Computed values

We ran DFT (r2SCAN) on CuTaS₂ (P6₃/mmc, No. 194) and found that its calculated band gap with SOC is 0.00 eV. When VPt₂Au (P4/mmm, No. 123) is calculated with DFT (r2SCAN), the density of states at the Fermi level with spin-orbit coupling is 0.75 per eV per atom. We ran hybrid DFT (HSE06) on vacancy-ordered double perovskite Cs2SnCl6 (Fm-3m) and found that its calculated lowest direct bandgap is 3.94 eV, its calculated band gap with SOC is 3.92 eV and its calculated lowest direct bandgap including spin-orbit interaction is 3.92 eV. Experimentally, Cs2SnCl6 (Fm-3m) has an optical gap of 4.66 eV (diffuse reflectance) and an optical gap of 4.39 eV (powder, UV-vis absorption edge). When NiSbBO₅ (C2/c, No. 15) is calculated with r²SCAN+U, the mean Ni Bader volume is 10.2 Å^3, the mean Sb Bader volume is 8.6 Å^3, the mean B Bader volume is 1.2 Å^3 and the mean O Bader volume is 12.0 Å^3. When Sr2CaRh4As3 (P-4m2) is calculated with DFT (r2SCAN), the ε2 at 0.5 eV excluding the intraband (Drude) term is 41, the ε2 at 0.75 eV excluding the intraband (Drude) term is 38, the ε2 at 1 eV excluding the intraband (Drude) term is 31, the ε2 at 1.25 eV excluding the intraband (Drude) term is 20, the ε2 at 1.5 eV excluding the intraband (Drude) term is 14 and the ε2 at 2 eV excluding the intraband (Drude) term is 15. We ran DFT (r2SCAN) on ErIrGe₂ (Immm, No. 71) and found that its formation enthalpy is -0.86 eV/atom. When SrCa₇Mn₆Cr₂O₂₃ (P1, No. 1) is calculated with r²SCAN+U, the density of states effective mass for electrons is 2.1 m_e, the conduction-band effective DOS at 300 K is 7.5e+19 cm⁻³, the gap to the next-higher conduction band in the same spin channel is 0.04 eV, the opposite-spin CB edge relative to the overall CB minimum is 0.09 eV, the effective mass (holes) is 10 m_e and the valence-band density-of-states effective mass is 8.6 m_e. We ran DFT (r2SCAN) on Ca6Zn5Sn (Immm) and found that its average partial charge on calcium by Bader partitioning is 1.30 e, its average partial charge on zinc by Bader partitioning is -1.21 e and its average partial charge on tin by Bader partitioning is -1.77 e. We ran DFT (r2SCAN) on YRu₂RhC (P4/mmm, No. 123) and found that its EFG tensor eigenvalue Vzz for Y is -0.71 ×10²¹ V/m², its Y-site field-gradient asymmetry parameter is 0.00, its EFG tensor eigenvalue Vzz for Ru is 5.48 ×10²¹ V/m², its Ru-site field-gradient asymmetry parameter is 0.25, its abs(CQ) for Ru is 60.9 MHz and its highest nuclear quadrupole resonance frequency of ruthenium is 18.1 MHz. We ran r²SCAN+U on CrSnO(BO₃) (Pnma, No. 62) and found that its number of electrons in occupied 2p states per B atom is 1.1, its occupied B 2p band center relative to the valence band maximum is -6.16 eV, its number of electrons in occupied 2p states per O atom is 5.0 and its occupied O 2p band center relative to the valence band maximum is -4.58 eV. When Y₂Pt (C2/m, No. 12) is calculated with DFT (r2SCAN), the average partial charge on yttrium by Bader partitioning is 1.19 e and the average partial charge on platinum by Bader partitioning is -2.38 e. When ZrTi2Ni2Pd2As4 (Pm) is calculated with DFT (r2SCAN), the ωp is 1.03 eV, the root-mean-square Fermi velocity is 2.07 ×10⁵ m/s, the ρ0 × λ is 105 ×10⁻¹⁶ Ω m², the minimum plasma energy ħω_p is 0.88 eV, the highest plasma frequency ωp in any direction is 1.17 eV and the ρ0λ along the best axis is 84.4 ×10⁻¹⁶ Ω m². When CaAgAu (C2/m) is calculated with DFT (r2SCAN), the mean atomic volume is 22.6 Å³ per atom. We ran DFT (r2SCAN) on LaAgZn₂ (Pnma, No. 62) and found that its number of electrons in occupied 5d states per La atom is 2.8, its EF-referenced center of mass of the occupied La 5d partial DOS is -1.96 eV, its number of electrons in occupied 4f states per La atom is 0.2, its EF-referenced center of mass of the occupied La 4f partial DOS is -1.36 eV, its number of electrons in occupied 4d states per Ag atom is 9.8 and its EF-referenced center of mass of the occupied Ag 4d partial DOS is -4.95 eV. When RbAg₂Be₂F₇ (R32, No. 155) is calculated with DFT (r2SCAN), the formation enthalpy is -2.62 eV/atom. We ran r²SCAN+rVV10 on LaRhSb₂ (P4/nmm, No. 129) and found that its mean atomic volume is 25.0 Å³ per atom. We ran DFT (r2SCAN) on Y2Rh3IrGa4 (P-4m2) and found that its mean Y Bader volume is 15.6 Å^3, its mean Rh Bader volume is 22.0 Å^3, its mean Ir Bader volume is 22.5 Å^3 and its mean Ga Bader volume is 14.6 Å^3. We ran r²SCAN+rVV10 on NaAsF₄ (P2₁/c, No. 14) and found that its E_above_hull is 0.0 meV per atom, its E_coh is 3.83 eV/atom and its theoretical density is 3.30 g cm⁻³. When LiCa2InGe2 (Pnma) is calculated with DFT (r2SCAN), the nearest-neighbour bond length d(Li–Ge) is 2.70 Å, the nearest-neighbour bond length d(In–Ge) is 2.80 Å and the nearest-neighbour bond length d(Ca–Ge) is 3.07 Å. When C₁₅H₁₁NO₂S (P1̄, No. 2) is calculated with r²SCAN+rVV10 shifted to the HSE06 gap, the index of refraction at 16° to the a-axis for a wavelength of 589 nm is 1.74, the index of refraction at 589 nm for light polarized 39° from the c-axis is 1.94 and the index of refraction at 589 nm for light polarized 52° from the c-axis is 1.99. When Ba6ZnCo5Si6O24 (P1) is calculated with hybrid DFT (HSE06), the calculated lowest direct bandgap is 4.43 eV. When Ag₈Zn₂Sn (C2/m, No. 12) is calculated with DFT (r2SCAN), the mean atomic volume is 18.1 Å³ per atom. When ScHf₄N₅ (R3̄m, No. 166) is calculated with DFT (r2SCAN), the EFG tensor eigenvalue Vzz for Sc is 0.13 ×10²¹ V/m², the Sc-site field-gradient asymmetry parameter is 0.00, the abs(CQ) for Sc is 0.707 MHz and the highest nuclear quadrupole resonance frequency of scandium is 0.151 MHz. We ran DFT (r2SCAN) on Pr₂Be₂SiO₇ melilite and found that its density of states effective mass for electrons is 0.83 m_e, its conduction-band effective DOS at 300 K is 1.9e+19 cm⁻³, its energy difference between the first and second conduction bands is 0.19 eV, its effective mass (holes) is 6.9 m_e, its valence-band density-of-states effective mass is 5.1 m_e and its hole effective density of states (Nv) at 300 K is 2.9e+20 cm⁻³.